TcSi23O44(BO3) in P1 was studied in r²SCAN (remark: the magnetic order is undecided), where its maximum local magnetic moment equals 2.40 μB, its spontaneous magnetization equals 0.05 T and its ferromagnetic stabilization energy relative to the lowest competing magnetic order equals 0.0 meV per magnetic atom.
Within r2SCAN+rVV10, rhombohedral Be4La2Zr (0001) in R-3m, No. 166 is found to have a work function Φ of 2.86 eV.
trigonal C40GeSi39 in P3m1, No. 156 was studied in r²SCAN, where its ΔEf equals -0.26 eV atom⁻¹.
monoclinic BeBr3Ga in P21/c, No. 14 was studied in HSE, where its theoretical energy gap equals 4.09 eV.
orthorhombic CuO2Rb in Cmcm, No. 63 was studied in r²SCAN, where its mass density equals 3.87 g/cc, its decomposition energy (negative if stable) equals -78 meV atom⁻¹ and its energy of cohesion equals 3.72 eV atom⁻¹.
Ba2CaTeO6 in Fm-3m was studied in G0W0 from r2SCAN (with r2SCAN's spin-orbit coupling added), where its theoretical direct bandgap Eg,dir (G0W0 with SOC) equals 5.99 eV and its lowest direct bandgap relative to the fundamental bandgap (one-shot GW with spin-orbit interaction) equals 0.00 eV.
FeCo2B3 in Pnma was studied in r²SCAN, where its ΔEf equals -0.24 eV atom⁻¹.
Within r2SCAN+D4, orthorhombic BiHO6Se2 in Cmc21, No. 36 is found to have a K0 of 14 GPa.
tetragonal Hf2RuTl2 in I4/mmm, No. 139 was studied in r²SCAN, where its magnetic moment per atom equals 0.00 μB per atom.
Within HSE, Ba2WO5 in Pnma is found to have a theoretical minimum direct band gap of 4.42 eV, a bandgap calculated with spin–orbit coupling (SOC) of 4.33 eV, a mass density of 7.28 g/cc and a decomposition energy (negative if stable) of -21 meV atom⁻¹. Experiment gives it a band gap of 3.9 eV (powder, UV-vis diffuse reflectance).
Within r²SCAN, SnWO4 in P21/c is found to have a depth of the electron polaron state below the conduction band minimum of 1.37 eV, an EST (electron) of 0.47 eV and an energy gain from electron self-localization on a metal or metalloid atom of 0.47 eV.
Within HSE, monoclinic KO3TiTl in P21/m, No. 11 is found to have a theoretical energy gap of 2.63 eV.
tetragonal NbSb2Si2Ta in P4mm, No. 99 was studied in r²SCAN, where its modulus of elasticity in shear equals 106 GPa and its E-modulus equals 255 GPa.
Within r²SCAN, monoclinic N8Na8SrW2Zn (11-1) in C2, No. 5 (remark: may be polar) is found to have a surface energy per unit area of 0.76 J m-2.
Within r²SCAN, triclinic As8Ga9N in P1, No. 1 is found to have a mass density of 5.41 g/cc, a decomposition energy (negative if stable) of 85 meV atom⁻¹ and an energy of cohesion of 3.35 eV atom⁻¹.
monoclinic BiNaPb2S4 in P2/m, No. 10 was studied in r2SCAN+rVV10, where its K0 equals 58 GPa.